[r²SCAN+rVV10] hexagonal PtTl intermetallic in P63/mmc: volume per atom = 21 Å3/atom
[the study of a defect (r²SCAN, along one configuration coordinate)] monoclinic scandium aluminum nitride (ScAl3N4) in Cm, point defect Cd_Al: FWHM of the defect emission band at room temperature = 0.44 eV, total Huang-Rhys (HR) factor of the defect centre = 5.7
[r2SCAN] tetragonal Ta2CN in P4/mmm: D_calc = 14.83 g/cm3, decomposition energy ΔEd (compound minus competing phases) = 178 meV per atom, cohesion energy = 7.92 eV/atom, Fermi-level density of states = 0.36 per eV per atom
[HSE06] rhombohedral InSb3O6 in R-3: computed band gap = 3.4 eV
[r²SCAN+rVV10] rhombohedral zirconium tin oxide (ZrSnO3) in R-3: compression modulus = 40 GPa
[vdW-DF-cx] orthorhombic Sr3Ir intermetallic in Cmcm, (010)-oriented surface: surface energy γ = 0.4 J/m2
[r²SCAN+U+rVV10] trigonal Mg4NiO4(OH)2 in P-3m1: formation energy per atom = -2.3 eV/atom
[r²SCAN+rVV10] β-cadmium diphosphide in P43212: particle elongation (Gibbs–Wulff construction) = 1, flatness of the Wulff construction = 1.17, fraction of the Wulff shape covered by the predominant {hkl} family = 30 %, weighted surface energy γ̄ (Wulff shape) = 0.76 J/m2, nanoparticle formation energy (size 5 nm) = -0.036 eV/atom, equilibrium crystal shape (ECS) sphericity Ψ = 0.94
[HSE06, as a correction to r²SCAN+rVV10] SD-Li2PO2N, (010)-oriented surface: HSE06-calculated ionization energy (IE) = 7.20 eV, HSE06 electron affinity = -0.45 eV
[r2SCAN] Zr3Ge2 in P4/mbm, (111) surface: work function φ = 4.1 eV
[r²SCAN+rVV10] orthorhombic potassium copper antimonide (K2CuSb) in Cmcm, (100)-oriented surface: surface energy γ = 0.3 J/m2
[band alignment (HSE06, as a correction to r²SCAN)] monoclinic SrPO3F (strontium monofluorophosphate) in P21/c, (001)-oriented surface (remark: about 0.5 eV more on a face of like energy): HSE06 electron injection barrier from cubic SiC = 3.32 eV
[r2SCAN] Pd3Sb in Pmma, (101) surface: surface energy γ = 1.2 J/m2
[r²SCAN+rVV10] NiWO4 in P2/c: volume per atom = 11 Å3/atom; vs experiment: volume 10.65 Å³/atom (diffraction)
[r²SCAN+rVV10] BaPb7Ti12O32 in Cm, (112) surface: surface energy γ = 0.8 J/m2
[HSE06] monoclinic titanium tin oxide (Ti3SnO8) in P2: computed band gap = 4.1 eV
[r2SCAN] MnIr2 in I4/mmm: formation energy per atom = -0.3 eV/atom
[r2SCAN] rhombohedral zirconium niobium carbide (Zr3NbC4) in R-3m, point defect O_i: ΔM_tot of the cell on adding one O atom = 0.00 μB
[DD-r²SCANH with spin-orbit coupling] tetragonal barium lanthanum palladium oxide (BaLa2PdO5) in P4/mbm: computed band gap = 4.7 eV
[r²SCAN+rVV10] CaMn2F6 in P-31m: D_calc = 3.56 g/cm3, decomposition energy ΔEd (compound minus competing phases) = 47 meV per atom, cohesion energy = 4.93 eV/atom
[r2SCAN] Tb2ZrAl9 in P4/mmm: volume per atom = 18 Å3/atom
[r2SCAN] orthorhombic barium tantalum oxide (Ba2Ta2O7) in Cmcm: depth of the electron polaron state below the conduction band minimum = 0.88 eV, electron self-trapping energy = 0.26 eV, self-trapping energy of a metal- or metalloid-centered electron polaron = 0.26 eV
[r2SCAN] BaZnOS in P63mc: volume per atom = 21 Å3/atom; vs experiment: BaZnOS (Cmcm): volume 19.47 Å³/atom (240 K, diffraction)
[r2SCAN] trigonal manganese niobium oxide (Mn3Nb6O11) in P-3m1 (remark: the magnetic order is undecided): total magnetic moment per atom = 0.2 μB/atom
[RPBE] monoclinic terbium dysprosium sulfide (Tb3Dy2S6) in C2/m: energy of nitrogen adsorption with the revised Perdew–Burke–Ernzerhof (RPBE) functional = 0.60 eV
[r²SCANh] tetragonal mercury beryllium selenide (HgBeSe2) in I-42d: computed direct gap Eg^dir = 1.92 eV, computed band-gap energy (incl. SOC) = 1.83 eV, D_calc = 6.86 g/cm3, decomposition energy ΔEd (compound minus competing phases) = 26 meV per atom
[r²SCAN with independent particles and HSE06's gap, at long wavelengths] tetragonal copper cadmium oxide (Cu2CdO4) in I41/a, gap: HSE06, wavelength: 589, thickness: 500: static refractive index in the independent-particle approximation = 2.79, static birefringence Δn (IPA) = 0.593
[HSE06] Pb2CoWO6 in C2/m: computed direct gap Eg^dir = 3.17 eV
[r2SCAN] monoclinic NiFe8Ga7Te8O48 in C2, (001)-oriented surface (remark: may be polar): surface energy γ = 1.9 J/m2
[the study of doping limits (r²SCAN, against HSE06's band edges)] PX-phase lead titanate: n-type Fermi-level limit below EC = 0.34 eV, p-type doping limit above the VBM = 0.84 eV
[r2SCAN] tetragonal Sr3O(CO4) in I4/mcm: total magnetic moment per atom = 0.0 μB/atom
[r²SCAN+U] orthorhombic sodium manganese oxide (Na3MnO4) in Pmn21: formation energy per atom = -1.8 eV/atom